Calculated properties

When PbMg$_2$O$_4$ (No. 55) is calculated with DFT (r2SCAN), the ΔH$_f$ is -2.00 eV per atom.

In the lab, Fe2TiO5 (pseudobrookite, Cmcm) shows a formation enthalpy of -1753.5 kJ/mol (298 K). When Fe$_2$TiO$_5$ (No. 36) is calculated with DFT (r2SCAN), the ΔH$_f$ is -2.29 eV per atom.

When BaNb$_7$O$_9$ (No. 123) is calculated with DFT (r2SCAN), the ΔH$_f$ is -2.52 eV per atom.

We ran DFT (r2SCAN) on Ag2InGaO4 (C2/m) and found that its ΔH$_f$ is -1.30 eV per atom.

When Ba$_4$In$_2$Te$_2$Se$_5$ (No. 44) is calculated with DFT (r2SCAN), the ΔH$_f$ is -1.65 eV per atom.

We ran DFT (r2SCAN) on Ho$_5$ZnSe$_4$ (No. 87) and found that its ΔH$_f$ is -1.70 eV per atom.

When LiN$_2$ (No. 194) is calculated with rev-vdW-DF2, the ΔH$_f$ is -0.35 eV per atom.

When Ti$_2$TaC$_2$ (No. 15) is calculated with DFT (r2SCAN), the ΔH$_f$ is -0.81 eV per atom.

When Y$_8$TiN$_6$ (No. 148) is calculated with DFT (PBEsol), the ΔH$_f$ is -1.42 eV per atom.

We ran DFT (r2SCAN) on Ac$_3$Zn$_8$ (No. 71) and found that its ΔH$_f$ is -0.32 eV per atom.

When CuGaGeS$_4$ (No. 82) is calculated with hybrid DFT (HSE06), the ΔH$_f$ is -0.58 eV per atom.

When Ti$_2$V$_4$O$_9$ (No. 165) is calculated with r2SCAN+U, the ΔH$_f$ is -2.79 eV per atom.

When Ba5Sb3O (I4/mcm) is calculated with DFT (r2SCAN), the ΔH$_f$ is -1.65 eV per atom.

We ran r2SCAN+rVV10 on KHgAs (No. 194) and found that its ΔH$_f$ is -0.45 eV per atom.

When LuPdSn (No. 189) is calculated with DFT (PBEsol), the ΔH$_f$ is -0.93 eV per atom.

When Sm$_2$Cu$_2$Cd (No. 127) is calculated with DFT (r2SCAN), the ΔH$_f$ is -0.29 eV per atom.

When Sr3Ga4 (Immm) is calculated with DFT (r2SCAN), the ΔH$_f$ is -0.53 eV per atom.

We ran r2SCAN+rVV10 on BaS$_2$ (No. 15) and found that its ΔH$_f$ is -1.69 eV per atom.

When YAlCO (No. 166) is calculated with hybrid DFT (HSE06), the ΔH$_f$ is -1.75 eV per atom.

When Sc3NaSe4 (R-3m, #166) is calculated with DFT (r2SCAN), the ΔH$_f$ is -1.83 eV per atom.

When SmMn4Al8 (I4/mmm) is calculated with DFT (r2SCAN), the ΔH$_f$ is -0.36 eV per atom.

Experimentally, TiCu (P4/nmm) has a formation enthalpy of -19.2 kJ/mol (powder, high-temperature calorimetry). We ran DFT (r2SCAN) on γ-TiCu and found that its ΔH$_f$ is -0.14 eV per atom.

We ran DFT (r2SCAN) on Nb$_2$CH (No. 156) and found that its ΔH$_f$ is -0.56 eV per atom.

Experimentally, Zr5Sn3 (P63/mcm) has a formation enthalpy of -570 kJ/mol. We ran DFT (r2SCAN) on Zr$_5$Sn$_3$ (No. 193) and found that its ΔH$_f$ is -0.63 eV per atom.